Cs6AuCuO2 in P-6m2 was studied in DFT-PBEsol, where its E_form equals -0.60 eV atom⁻¹.

BiNaSSe in R3m was studied in DFT-PBE, where its E_form equals -0.74 eV atom⁻¹.

Within PBE+D3(BJ), ordered CsAgSi0.5Ge0.5O3 in C2 (remark: doubtful: it includes the strain energy of another functional's geometry) is found to have an E_form of -1.49 eV atom⁻¹.

MnP-type PtSi was studied in DFT-PBE (remark: doubtful: it includes the strain energy of another functional's geometry), where its E_form equals -0.66 eV atom⁻¹. As measured, it has a formation enthalpy of -120 kJ/mol (298.15 K).